DFT results

Calculations on tetragonal Bi2GaAl (P-4m2) with LDA yield a calculated E_g of 0.00 eV.
With rev-vdW-DF2, we obtain for monoclinic MnPSe3 (manganese selenophosphate) (C2/m) a largest atomic spin magnetic moment of 4.120 μB. In the lab, MnPSe3 (R-3) shows an ordered moment of 4.67 μB (for Mn, give or take 0.15, at 15 K, by neutron total scattering, on a powder).
Calculations on tetragonal CoBiS3 (P4mm) (uniaxial strain ∥ [001]: -1%) with GGA-PBEsol (remark: doubtful) yield a c-axis lattice parameter of 5.819 Å.
Calculations on trigonal ZrSiC2 (P3m1) with GGA-PBE (remark: doubtful) yield a direction-averaged hole mass m_h (harmonic mean) of 0.758 m0.
With GGA-PBE, we obtain for rhombohedral Sn2NiPtHf2 (R3m) a V/N of 20.5 Å³ per atom.
Calculations on SiO2 (P6422) (-3.6% biaxial strain in the (11-20) plane) with Vashishta (force field) yield a V/N of 12.7 Å³ per atom. Experimentally, unstrained SiO2 (P6222) has a volume of 13.23 Å³/atom (diffraction).
Calculations on orthorhombic PdSrBaO3 (Imm2) (in the BaSrCuO3 lattice) with GGA-PBEsol yield a calculated E_g^dir of 0.517 eV.
With LDA, we obtain for rhombohedral Y5N3P2 (R-3m) a heat of formation of -1.80 eV/atom.
With GGA-PBEsol, we obtain for monoclinic Pb7S5Te2 (C2/m) (uniaxial strain ∥ [010]: -1.5%) a V/N of 27.6 Å³ per atom.
Calculations on hexagonal TiMg4Sr (P-6m2) with SevenNet-l3i5 (machine-learned potential) yield a K_0 of 31 GPa.
Calculations on Re3Mn3In2C2 (P-4m2) with PET-OMat-S (machine-learned potential) (remark: not the ground state) yield a modulus of rigidity (Hill average) of 75.74 GPa, a VRH-averaged elastic modulus E of 193.7 GPa and a total energy with respect to the P4mm-ordered phase of -20.09 meV per atom.
Calculations on tetragonal Ni2BaP2 (I4/mmm) (+2% (001) biaxial strain, out-of-plane dimension fixed) with r²SCAN yield a density of electronic states g(E) within roughly 0.2 eV on either side of the Fermi level of 0.685 states/eV per atom.
With GGA-PBE, we obtain for orthorhombic Al2In2NSb3 (Pmm2) a V/N of 26.5 Å³ per atom.
Calculations on hexagonal Ag12Eu2As7 (P-6) with PBE+U yield a largest atomic spin magnetic moment of 6.720 μB.
With PBE+D3(BJ), we obtain for trigonal VTiI6 (P-31m) (uniaxial strain ∥ [0001]: -0.5%) an avg. transverse strain ε_T of 0.075 %.
Calculations on hexagonal GaAs (gallium(III) arsenide) (P63/mmc) with SevenNet-0 (machine-learned potential) yield a Debye characteristic temperature from elastic data of 118.2 K. In experiments on GaAs (zincblende, F-43m), the Debye temperature is 355 K.
With PBE+D3(BJ), we obtain for rhombohedral LiSbNF (R3m) a lowest Γ-point phonon frequency excluding acoustic modes (imaginary reported as negative) of 45.48 cm⁻¹.
With PET-MAD-S 1.6 (machine-learned potential), we obtain for cubic BiHgAg2 (F-43m) a lowest Γ-point phonon frequency excluding acoustic modes (imaginary reported as negative) of 39.79 cm⁻¹.
With r²SCAN, we obtain for tetragonal Ta2S5 (I4/mmm) (remark: doubtful: it includes the strain energy of another functional's geometry) a heat of formation of -0.62 eV/atom.
Calculations on rutile stannic oxide (P42/mnm) with HSE yield a calculated E_g of 2.84 eV. As measured, it has a band gap of 3.6 eV (300 K, optical).
Calculations on orthorhombic PtZrSi (Pnma) (biaxially strained by +0.75% in the (001) plane) with GGA-PBEsol yield a lattice constant a of 6.633 Å, a b lattice parameter of 3.916 Å, a c-axis lattice parameter of 7.497 Å, a density of 10.72 g/cm^3, a mean nearest-neighbour distance of 2.569 Å and a min. Si–1NN distance of 2.475 Å. Measurements on PtZrSi (Pnma) find a = 6.597, b = 3.902, c = 7.539 Å (quoted from experiment, on the paper's own axes).
With SevenNet-l3i5 (machine-learned potential), we obtain for rhombohedral AlInO3 (R3c) (biaxially strained by +4.5% in the (0001) plane) a V/N of 11.2 Å³ per atom.
With AM05, we obtain for tetragonal Rh2Al (I4/mmm) a V/N of 13.4 Å³ per atom.
With GFN1-xTB (tight binding), we obtain for trigonal GeSi5C6 (P3m1) (remark: without LO-TO splitting) an ω_max(Γ) of 771 cm⁻¹.
Calculations on YAu4In (F-43m) with PET-OMat-S (machine-learned potential) yield a V/N of 20.7 Å³ per atom.
With LDA, we obtain for cubic Laves phase Fe2Zr a magnetization M of 0.79 Bohr magnetons per atom. In experiments on it, the saturation moment per atom is 1.04 μB (cubic Laves, polycrystal, 4.2 K, saturation magnetization).
Calculations on triclinic Nb4BiAgO12 (P-1) with GGA-PBE yield a density of 4.525 g/cm^3, a mean nearest-neighbour distance of 1.898 Å, a lattice constant a of 5.875 Å, a b lattice parameter of 7.666 Å, a c-axis lattice parameter of 7.708 Å and a ⟨d_NN⟩ (Nb site, 5-fold coordination) of 1.964 Å.
With MS2, we obtain for hexagonal MoW2HfN4 (P-6m2) a calculated E_g of 0.00 eV.
Calculations on B2 ZnY (Pm-3m) with LDA yield a K_0 of 68 GPa. Experimentally, it has a bulk modulus of 64.2 GPa (single crystal, from single-crystal elastic constants).
With r²SCAN, we obtain for orthorhombic BePbSSe (Pmm2) (remark: doubtful) a density of electronic states g(E) within roughly 0.2 eV on either side of the Fermi level of 0.024 states/eV per atom.
With CHGNet 0.3.0 (machine-learned potential), we obtain for Cd3PSb (P3m1) (at 2 GPa) a V/N of 25.3 Å³ per atom.
Calculations on trigonal Ta2Zn4O9 (P-3c1) (+3% (10-10) biaxial strain, out-of-plane dimension fixed) with LDA yield a min. Ta–1NN distance of 1.889 Å and a maximum distance from Ta to its first-shell neighbors of 2.166 Å.